DFT results

When trigonal ytterbium dibromide (P3̄m1) is calculated with r2SCAN+rVV10, the volume per atom is 31 Å³ per atom. Experiment gives YbBr2 (Pnnm) a volume of 33.46 Å³/atom (diffraction).